Simulation summary

Formula & Space group & expt. & Functional & Result \\
\hline
Tl₂Au₄S₃ & No. 59 & Tl2Au4S3 (phase not stated): band gap = 1.63 eV (direct) & HSE06 hybrid DFT & calculated bandgap energy 1.68 eV \\
palladium thiophosphate (Pd₃P₂S₈) & No. 164 & - & r2SCAN+rVV10 & volumetric mass density 3.57 g/cm3; E_hull (compound itself excluded from the hull) -43 meV per atom; cohesive energy (E_coh) 3.84 eV atom⁻¹ \\
CaMnCl₄ & No. 88 & - & r2SCAN+U+rVV10 & volumetric mass density 2.74 g/cm3; E_hull (compound itself excluded from the hull) 30 meV per atom \\
LiBeBO₃ & No. 20 & LiBeBO3 (P-1): volume = 8.54 Å³/atom (293 K, diffraction) & r2SCAN meta-GGA & cell volume per atom 7.0 Å^3/atom \\
TmFeNi3B4 & Pmm2 & - & DFT (PBE) & G-modulus 96 GPa; elastic modulus (E) 251 GPa \\
NaAlSe2 & I4/mcm & - & DFT (PBE) & calculated minimum direct energy gap 2.44 eV \\
NaLaTcO₄ & No. 39 & - & r2SCAN meta-GGA & magnetization M 0.00 μB per atom \\
Zr₂CO₂ & No. 164 & - & diffusion Monte Carlo on cohesion (with LDA's fixed nodes, against r2SCAN+rVV10) & DMC correction to the cohesive energy -0.01 eV atom⁻¹ \\